{"formula": "Sc0.875Gd0.125AlO3", "sg": "Pnma, #62", "case": "randomly substituted solid solution", "xc": "DFT-HSE06", "calculated band gap [eV]": 6.55}
{"formula": "Ga0.75In0.25Se", "sg": "R3m, #160", "case": "randomly substituted solid solution", "xc": "DFT-HSE06", "calculated band gap [eV]": 1.62}
{"formula": "GdGa0.75Al0.25O3", "sg": "Pnma, #62", "case": "randomly substituted solid solution", "xc": "DFT-HSE06", "calculated band gap [eV]": 6.13}
{"formula": "RaPb2Sb2", "sg": "R-3m", "xc": "r2SCAN+rVV10", "calculated band gap [eV]": 0.10}
{"formula": "Al0.5Ga1.5O3", "sg": "C2/m, #12", "case": "randomly substituted solid solution", "experiment": "Ga1.5Al0.5O3 (alloy, monoclinic beta, C2/m): band gap 5.15 eV (film, XPS energy loss onset)", "xc": "DFT-HSE06", "calculated band gap [eV]": 4.63}
{"formula": "CrPdP", "sg": "P-62m, #189", "xc": "DFT-r2SCAN", "calculated band gap [eV]": 0.00}
{"formula": "GaTe", "sg": "C2/m, #12", "experiment": "GaTe (monoclinic layered, C2/m): band gap 1.66 eV (photoluminescence)", "xc": "r2SCAN+rVV10", "calculated band gap [eV]": 0.16}
{"formula": "PdAg2S", "sg": "Cmcm, #63", "xc": "DFT-r2SCAN", "calculated band gap [eV]": 0.00}